Calculated properties

- quartz (silicon(IV) oxide) (P3121), (0001) surface plane, film 5.5 angstroms in thickness: BLYP calculated bandgap 3.35 eV; vs measured: bulk SiO2 (quartz, P3121): band gap = 9.0 eV (approximate)
- B31 nickel monosilicide, As_Si defect, dopant: As, 25%: RPBE+SOC DOS near EF (about ±0.4 eV) 0.370 states/eV per atom
- LuSc2TaO7 (C2221): PBE0 calculated bandgap 5.69 eV
- tetradymite-type Sb2SeTe2 (R-3m), sheet, 1 layer: HSE06 hybrid DFT calculated lowest direct bandgap 1.257 eV; vs measured: bulk Sb2SeTe2 (R-3m): band gap = 0.34 eV (296 K, optical transmission)
- GeSiO4 (I41md): DFT-LDA calculated lowest direct bandgap 3.004 eV
- Li2AgIn (F-43m), neutral In_Ag defect, 32 atoms/cell: DFT (PBEsol) DOS near EF (about ±0.4 eV) 0.316 states/eV per atom
- 2H-carborundum, neutral v_C defect, 36-atom supercell, C-rich conditions: DFT (PBEsol) defect formation energy 4.60 eV
- Sn5ZnO6 (Pm), two-dimensional (2D) nanosheet, 1 ML: DFT-LDA effective mass of electrons 1.41 m₀
- Sn2CGe (R3m): DFT (PBE) DOS near EF (about ±0.4 eV) 0.209 states/eV per atom
- NiFe (R-3m), (10-11) surface, 8.5 Å film: r2SCAN meta-GGA work function Φ 4.62 eV
- (111)-oriented cubic disilver oxide surface (Pn-3m), film 8.3 angstroms in thickness: HSE06 hybrid DFT calculated lowest direct bandgap 1.482 eV; vs measured: bulk Ag2O (Pn-3m): band gap = 1.4 eV (direct, approximate)
- (100)-oriented PtPdSi surface (I-4m2), film 10.2 angstroms in thickness: DFT (PBE) work function Φ 5.03 eV
- InAlP2 (P3m1): DFT (PBE) (remark: doubtful) effective mass of electrons 0.15 m₀
- BiNbTe4 (Pmn21): DFT (PBE) DOS near EF (about ±0.4 eV) 0.452 states/eV per atom
- KSbSe2 (P2/c), Bi_Se defect (site 2 of 2), 1 of 16 replaced: B3LYP (remark: doubtful) calculated largest energy gap near the Fermi level 1.354 eV
- InGaS2 (R3m): PBE+D3(BJ) volume per atom 23.7 A^3/atom